Crystal & Symmetry & Case & Theory & Result & expt. \\
\hline
RbK2H2F & I4/mmm & - & GGA-PBEsol & C13 7.94 GPa; C33 39.19 GPa; C44 10.24 GPa; Poisson's ratio (Voigt–Reuss–Hill average) 0.233; polycrystalline longitudinal sound velocity 3.896 km/s; polycrystalline shear wave velocity 2.299 km/s & - \\
Ta₂BiInO₈ & P1̄ & +1.6% (001) biaxial strain & HSE06 & calculated VBM–CBM gap 4.4 eV & - \\
ScIrAg6 & Fm-3m & on the lattice of ScIrRh6 & r²SCAN & electron-phonon coupling strength λ 0.304; electron mean free path at room temperature 7.693 nm & - \\
beta-Si₃N₄ & - & - & LDA & V/N 10 Å³/atom & volume 10.39 Å³/atom (200 K, diffraction) \\
Bi₂ZnCaBa & Cmc2₁ & +0.5% (001) biaxial strain & vdW-DF3-opt2 & energy relative to the unstrained structure 0.199 meV per atom; mean biaxial stress (tension positive) 0.437 GPa & - \\
Ga₂CuAgO₄ & P6̄m2 & -3.6% (0001) biaxial strain, out-of-plane dimension fixed & HSE06 & lowest zone-centre optic mode frequency (negative when imaginary) 35.53 cm^-1 & - \\
Ru₄ZrMg & F4̄3m & - & HSE06 & V/N 16 Å³/atom & - \\
Ga₂Cu₂STe₃ & C2 & +2% (001) biaxial strain, out-of-plane dimension fixed & r²SCAN & lowest zone-centre optic mode frequency (negative when imaginary) 65.09 cm^-1 & - \\